When LiCuAg3Zn4 (Imm2) (+1.5% biaxial strain parallel to (010)) is calculated with DFT-PBEsol, the DOS within ~0.2 eV of EF is 0.271 states/eV per atom, the strain energy per atom is 3.436 meV/atom and the half-trace of the in-plane stress tensor (compression negative) is 2.515 GPa. When Mg4AuCu2Al (C2/m) (shear strain of +1.5% between the [100] and [010] directions) is calculated with DFT-PBEsol, the DOS within ~0.2 eV of EF is 0.285 states/eV per atom, the strain energy per atom is 0.425 meV/atom and the τ_shear is 0.553 GPa. We ran AM05 on In3GaP4 (R-3m) (at 3 GPa) (remark: doubtful) and found that its DOS within ~0.2 eV of EF is 0.472 states/eV per atom. When NbWMoSe6 (Cm) (at p = 1 GPa) is calculated with rVV10, the DOS within ~0.2 eV of EF is 0.441 states/eV per atom. We ran WC on CrCuAl (I4mm) (remark: not the ground state; doubtful) and found that its DOS within ~0.2 eV of EF is 0.773 states/eV per atom and its average Fermi velocity is 2.572 10⁵ m/s. When HfPdCu (I4mm) is calculated with DFT (LDA), the DOS within ~0.2 eV of EF is 0.412 states/eV per atom and the average Fermi velocity is 4.860 10⁵ m/s. When Ga2AlBP3Sb (P3m1) (+1.5% (0001) biaxial strain, out-of-plane dimension fixed) is calculated with DFT-HSE06, the DOS within ~0.2 eV of EF is 0.052 states/eV per atom. We ran HISS on TiRhPtCu (Pmmm) (at p = 1.5 GPa) and found that its DOS within ~0.2 eV of EF is 0.136 states/eV per atom. When L21 TiCo2Sn (-1.5% biaxial strain parallel to (110)) is calculated with DFT-PBEsol, the DOS within ~0.2 eV of EF is 0.488 states/eV per atom, the average Fermi velocity is 2.453 10⁵ m/s, the spin polarisation in the vicinity of the Fermi level is 12.32 %, the maximum spin magnetic moment on a single atom is 0.990 μ_B, the strain energy per atom is 7.124 meV/atom and the half-trace of the in-plane stress tensor (compression negative) is -5.424 GPa. As measured, unstrained TiCo2Sn (Fm-3m) has an ordered moment of 1.03 μB (for Co, Moment per Co). When V3Nb2Al (P4/mmm) is calculated with DFT-r2SCAN, the DOS within ~0.2 eV of EF is 0.935 states/eV per atom, the GH is 43.58 GPa, the Young's modulus E in the Hill approximation is 120.3 GPa, the elastic modulus C11 is 250.6 GPa, the elastic modulus C12 is 137.0 GPa and the elastic modulus C13 is 112.8 GPa. When AuGaSTe (R3m) is calculated with DFT (LDA), the DOS within ~0.2 eV of EF is 0.245 states/eV per atom and the average Fermi velocity is 3.733 10⁵ m/s. When La2Cu4P3 (I-4m2) (on the lattice of La2Pd4P3) is calculated with DFT-PBEsol, the DOS within ~0.2 eV of EF is 0.539 states/eV per atom.